Simulation summary

Compound, Space group, Case, observed, Method, Remark, Result
wurtzite gallium nitride, -, "+3% biaxial strain in the (11-20) plane, other dimensions held", "unstrained GaN (wurtzite, P63mc): band gap 3.39 eV (298 K)", GW (G0W0@PBE), -, calculated E_g 2.0 eV
cubic ZnTiO3 (zinc metatitanate), "Pm-3m, No. 221", on the lattice of CdTiO3, -, DFT (r2SCAN), doubtful, mean density of states in a window of roughly ±0.2 eV centred on E_F 0.041 states/eV per atom
tetragonal ZrTiCo2As2 (zirconium titanium cobalt arsenide), "P-4m2, No. 115", -, -, DFT (r2SCAN), without LO-TO splitting, maximum zone-center phonon frequency (no LO-TO splitting) 296 cm⁻¹
tetragonal Nb2O5 (niobium pentoxide), "I4/mmm, No. 139", -, Nb2O5 (phase not stated): band gap 3.48 eV, PW91, -, calculated E_g 0.9 eV
TlI-type tin monosulfide, -, -, "SnS (orthorhombic, Pnma): smallest direct gap 1.3 eV", HSE06@PBE, -, calculated min. direct gap 1.013 eV
tetragonal BaCaZr2O6 (barium calcium zirconium oxide), "P4/mmm, No. 123", at 4 GPa, -, DFT (PBE), -, volume per atom 14 Å³/atom
TaSi2CGe2, P3m1, -1.5% biaxial strain in the (0001) plane, -, MACE-MPA-0 (machine-learned potential), -, strain-induced change in total energy 2.488 meV atom⁻¹; half-trace of the in-plane stress tensor (compression negative) -1.477 GPa
hexagonal ordered Zn0.25Mg0.75, "P63/mmc, No. 194", -, -, SevenNet-l3i5 (machine-learned potential), -, heat of formation 0.0 eV/atom
HfZr2SiO8, Pm, -, -, MACE-MPA-0 (machine-learned potential), -, heat of formation -3.3 eV/atom
SiC, R-3m, "+1.6% uniaxial strain along [11-20], other dimensions held", -, DFT (PBE), -, strain-induced change in total energy 3.927 meV atom⁻¹; uniaxial stress σ (positive in tension) 6.980 GPa
cubic BAs (boron arsenide), "F-43m, No. 216", on the lattice of BP, "unstrained BAs (zinc blende, F-43m): highest zone-centre phonon 698 cm⁻¹ (single crystal, 294 K, Raman spectroscopy)", DFT (PBEsol), without LO-TO splitting, maximum zone-center phonon frequency (no LO-TO splitting) 809 cm⁻¹
hexagonal Bi2GaInS6 (bismuth gallium indium sulfide), "P-6m2, No. 187", -, -, MACE-MPA-0 (machine-learned potential), -, C44 26.21 GPa